Computed values

## ordered Ga0.5Al0.5Sb (space group R3m, No. 160)
PET-OMAD-S (machine-learned potential) results
volume: 29.2 Å³ per atom

## VMn3Ga2C2 (space group P3m1)
DFT-PBEsol results
transverse speed of sound in a polycrystal: 3.922 km/s
elastic Debye temperature: 585.2 K

## CaLuS2 (space group P4/mmm, No. 123)
DFT (LDA) results
bulk modulus: 95 GPa

## pyrite-type PtSb2, (001) biaxial strain, ε = -1.5%
SevenNet-0 (machine-learned potential) results
remark: without LO-TO splitting
top optical phonon: 162 cm⁻¹
measured: unstrained PtSb2 (Pa-3): highest zone-centre phonon = 202 cm⁻¹ (single crystal, 295 K, far-infrared reflectivity)

## K6Hg3O (space group C2/m), at 2 GPa
DFT (r2SCAN) results
lattice constant a: 14.00 Å
lattice constant b: 7.247 Å
lattice constant c: 6.167 Å
density: 4.532 g/cm³
mean distance to the nearest neighbour: 2.630 Å
shortest distance from Hg to its first shell of neighbours: 2.793 Å

## AgSc3As2Se2 (space group P-4m2, No. 115)
DFT-PBEsol results
bulk modulus: 56 GPa

## Zr3N (space group P6322)
DFT (r2SCAN) results
remark: without LO-TO splitting
top optical phonon: 493 cm⁻¹

## Sc2CuSn (space group F-43m, No. 216)
DFT-PBEsol results
density: 5.849 g/cm³
mean distance to the nearest neighbour: 2.928 Å
lattice constant a: 6.761 Å
mean distance from the Sc site to its 8 nearest neighbours: 2.928 Å